Formula & Symmetry & Case & experiment & Functional & Remark & Result \\
\hline
ZrAgTeSe & R3m & - & - & LAK & doubtful: it includes the strain energy of another functional's geometry & formation enthalpy -0.62 eV atom⁻¹ \\
GaSb & P63mc & on the lattice of InSb & unstrained GaSb (F-43m): Poisson's ratio 0.248 (isotropic average of measured elastic constants), longitudinal speed of sound 4.26 km/s (298 K), transverse speed of sound 2.52 km/s; unstrained GaSb (zincblende, F-43m): Debye temperature 266 K (300 K) & PET-OMat-S (machine-learned potential) & - & single-crystal elastic constant C44 19.38 GPa; Poisson's ratio (Voigt–Reuss–Hill average) 0.063; longitudinal sound velocity v$_l$ (polycrystalline) 3.248 km/s; aggregate shear-wave velocity V$_S$ 2.219 km/s; Debye temperature from elastic wave velocities 217.0 K \\
InHgO & Cmme & at 9 GPa & - & GGA-PBEsol & - & volume per atom 17.3 Å^3/atom \\
TiLi2Al & Fm-3m & - & - & MACE-MPA-0 (machine-learned potential) & - & formation enthalpy 0.09 eV atom⁻¹ \\
BaHfInSi$_2$ & Cmmm & at 1 GPa & - & GGA-PBE & - & volume per atom 24.1 Å^3/atom \\
CuO & P4$_2$/mmc & -1% [110] uniaxial strain & - & GGA-PBE & - & average DOS within approximately ±0.2 eV of the Fermi level 0.564 states/eV per atom; ⟨v$_F$⟩ 2.910 10⁵ m/s; strain energy E$_s$ 0.101 meV/atom; uniaxial stress σ (positive in tension) -0.291 GPa \\
cubic perovskite BaMoO3 & Pm-3m & +2% biaxial strain in the (110) plane & - & GGA-PBEsol & doubtful: the k-mesh, or the interpolation on it, may be too coarse & average DOS within approximately ±0.2 eV of the Fermi level 0.391 states/eV per atom \\
FeMn & Pm$\bar{3}$m & at 10 GPa & - & GGA-PBEsol & - & unit-cell parameter a 2.740 Å; D$_{calc}$ 8.944 g/cm³; average nearest-neighbor distance ⟨d$_{NN}$⟩ 2.373 Å; avg. NN distance at the Fe site (8 neighbors) 2.373 Å \\
Co$_3$Ag$_3$Sn$_2$ & R3m & - & - & MACE-MPA-0 (machine-learned potential) & - & lowest zone-center optical phonon frequency (negative if imaginary) 28.46 cm-1 \\
MgGd$_2$Ge$_2$ & P4/mbm & - & volume 22.77 Å³/atom (diffraction) & PBE+U & - & volume per atom 23.3 Å^3/atom \\
MoTe$_2$ & - & free-standing 2D crystal & - & GGA-PBEsol & - & E$_{vac}$ − E$_{VBM}$ 4.89 eV \\
CdI2-type ZrSe$_2$ & - & - & smallest direct gap 1.61 eV & SCAN & - & calculated direct gap E$_g$,dir 1.342 eV \\
InNbO$_4$ & Cmmm & - & - & GW (G₀W₀@LDA) & - & calculated band gap 3.48 eV \\
CaPd$_2$ & Fd$\bar{3}$m & fixed BaPd$_2$ cell & - & PET-OMat-S (machine-learned potential) & - & lowest zone-center optical phonon frequency (negative if imaginary) 65.56 cm-1 \\
TaNbN$_2$ & P3m1 & - & - & LAK & - & average DOS within approximately ±0.2 eV of the Fermi level 0.226 states/eV per atom; ⟨v$_F$⟩ 3.136 10⁵ m/s \\
normal spinel Mg2SnO4 & Fd-3m & - & - & DFT-LDA & - & calculated band gap 1.98 eV \\